compound & symmetry & case & experiment & theory & remark & result \\
\hline
Pb2CdSnTe4 & R3m & - & - & optB88-vdW & - & enthalpy of formation -0.38 eV/atom \\
Al$_{2}$As$_{2}$InN & Cm, no. 8 & - & - & PET-OMat-S (machine-learned potential) & - & Voigt–Reuss–Hill shear modulus 39.18 GPa; Hill-averaged Young's modulus 100.8 GPa; ν$_{H}$ 0.287; Vickers hardness (empirical model) 5.916 GPa; longitudinal sound speed in the polycrystalline material 5.317 km s⁻¹; polycrystalline transverse sound velocity 2.906 km s⁻¹ \\
Al$_{2}$CaGeO$_{8}$Si & P3, no. 143 & - & - & SevenNet-l3i5 (machine-learned potential) & - & compression modulus 88 GPa \\
Al$_{2}$CdO$_{4}$ & Pnma, no. 62 & - & - & DFT-PBEsol & - & lowest Γ-point phonon frequency excluding acoustic modes (imaginary reported as negative) 73.22 cm^-1; orientationally averaged electronic relative permittivity ε$_{r}$,∞ 4.117; directionally averaged long-wavelength refractive index 2.029 \\
Cs2AgAuTe2 & P-6m2 & +1% uniaxial strain along [0001] & - & DFT-PBEsol & - & lowest Γ-point phonon frequency excluding acoustic modes (imaginary reported as negative) 30.13 cm^-1 \\
BaBr$_{6}$CsSb & P312, no. 149 & - & - & DFT-PBEsol & doubtful & hole effective mass (harmonic mean over directions) 3.031 m0 \\
CaMgS$_{2}$ & R$\bar{3}$m, no. 166 & - & - & PET-OMAD-S (machine-learned potential) & - & elastic modulus C$_{44}$ 45.64 GPa; ν$_{H}$ 0.245; longitudinal sound speed in the polycrystalline material 6.740 km s⁻¹; polycrystalline transverse sound velocity 3.918 km s⁻¹; Debye temperature derived from elastic moduli 479.0 K \\
HgMg$_{5}$O$_{6}$ & P$\bar{3}$m1, no. 164 & - & - & rSCAN & doubtful & hole effective mass (harmonic mean over directions) 1.166 m0 \\
AgAl$_{4}$RhY$_{2}$ & Amm2, no. 38 & - & - & MS0 & - & DOS within ~0.2 eV of E$_{F}$ 0.439 states/eV per atom \\
L10 MnPd & - & -1.5% uniaxial strain along [110] & - & DFT (LDA) & - & net spin moment 0.00 μ_B/atom \\
BiBr$_{6}$CsNa$_{2}$ & R3, no. 146 & - & - & DFT-PBEsol & - & hole effective mass (harmonic mean over directions) 2.680 m0; Voigt–Reuss–Hill shear modulus 4.64 GPa; Hill-averaged Young's modulus 12.45 GPa; elastic modulus C$_{11}$ 19.42 GPa; elastic modulus C$_{12}$ 11.54 GPa \\
AlFe$_{3}$Ni$_{2}$ & P3m1, no. 156 & - & - & DFT (LDA) & - & net spin moment 0.88 μ_B/atom \\
ZrRuPdGa & I-4m2 & - & - & DFT-HSE06 & - & volume 15.7 Å^3/atom \\
LuTeCl & P4/nmm & on the lattice of CeTeCl & - & DFT-PBEsol & - & lowest Γ-point phonon frequency excluding acoustic modes (imaginary reported as negative) 40.47 cm^-1 \\
BiCs$_{2}$LaSe$_{4}$ & P2/m, no. 10 & - & - & DFT-PBEsol & - & hole effective mass (harmonic mean over directions) 0.511 m0; Voigt–Reuss–Hill shear modulus 18.53 GPa; Hill-averaged Young's modulus 47.21 GPa; ν$_{H}$ 0.274; longitudinal sound speed in the polycrystalline material 3.237 km s⁻¹ \\
B1 OZn & - & - & bulk modulus = 202.5 GPa (powder, 300 K, high-pressure X-ray diffraction) & DFT-PBEsol & - & compression modulus 187 GPa \\